formula; symmetry; theory; average volume per atom [Å³/atom]; measured
BiTe; P3̄m1; r2SCAN+D4; 35; volume 33.89 Å³/atom (diffraction)
CoFeZr; Imma; r2SCAN; 14; -